First-principles data

We ran DFT (PBEsol) on GdSb (space group I4/mmm) and found that its density of electronic states g(E) within roughly 0.4 eV on either side of the Fermi level is 0.341 states/eV per atom and its maximum spin magnetic moment on a single atom is 6.787 Bohr magnetons.
We ran DFT (PBEsol) on wurtzite GaSb (space group P63mc) (+1% biaxial strain in the (0001) plane) and found that its frequency of the lowest Γ-point optical mode (negative values denote imaginary frequencies) is 37.80 cm-1.
When VPtS2Se2 (space group P-3m1) (under biaxial strain of +1.6% in the (0001) plane) is calculated with PBE+D3(BJ), the strain perpendicular to the (0001) plane is -2.038 %.
We ran DFT (r2SCAN) on InAl3NAs3 (space group Cm) and found that its density of electronic states g(E) within roughly 0.4 eV on either side of the Fermi level is 0.044 states/eV per atom.
We ran DFT (r2SCAN) on Al3B5N8 (space group Cm) (-1% uniaxial deformation along [100]) and found that its electron band mass is 0.40 m_e.
We ran DFT (r2SCAN) on Pd2AgAu (space group Fm-3m) (remark: doubtful) and found that its density of electronic states g(E) within roughly 0.2 eV on either side of the Fermi level is 0.419 states/eV per atom and its mean Fermi velocity ⟨vF⟩ is 3.551 10⁵ m/s.
When a sheet of MoSSe (ε_biax = -1.5% in plane) is calculated with DFT (r2SCAN), the valence band maximum below the vacuum level is 5.7 eV.
We ran GW (G₀W₀@PBE) on SnSiO4 (space group Cmmm) and found that its computed band gap is 4.1 eV.
We ran PET-OMat-S (machine-learned potential) on HfPtS2Se2 (space group P3m1) (remark: doubtful: it includes the strain energy of another functional's geometry) and found that its enthalpy of formation is -1.0 eV/atom.
We ran PET-OMat-S (machine-learned potential) on Na2Cu2WO6 (space group C2/m) and found that its frequency of the lowest Γ-point optical mode (negative values denote imaginary frequencies) is 97.24 cm-1.
When HfWTi2O8 (space group C222) is calculated with DFT (PBEsol), the lattice parameter a is 5.519 angstrom, the lattice parameter b is 9.740 angstrom, the cell parameter along the c axis is 5.516 angstrom, the mass density is 6.564 g/cm³ and the nearest-neighbor distance averaged over all atoms is 1.962 angstrom.
Experimentally, W0.75Mo0.25S2 (alloy, P63/mmc) has a band gap of 2.27 eV (1 layer, 300 K, scanning tunnelling spectroscopy). We ran PBE+D3(BJ) on ordered W0.75Mo0.25S2 (space group P-6m2) (pressure: 3 GPa) and found that its computed band gap is 0.7 eV.